formula, symmetry, method, V/N [A^3/atom], measured
Tl3TaS4, "I-43m, cubic", PBEsol, 27.4, volume = 28.20 Å³/atom (diffraction)
chalcopyrite ZnGeAs2, "I-42d, tetragonal", PBE, 23.5, volume = 22.40 Å³/atom (diffraction)
rhombohedral Bi2Se3, "R-3m, rhombohedral", r2SCAN+D4, 29.4, volume = 28.38 Å³/atom (diffraction)
Ni4B3, Pnma, r2SCANh, 8.1, volume = 8.36 Å³/atom (diffraction)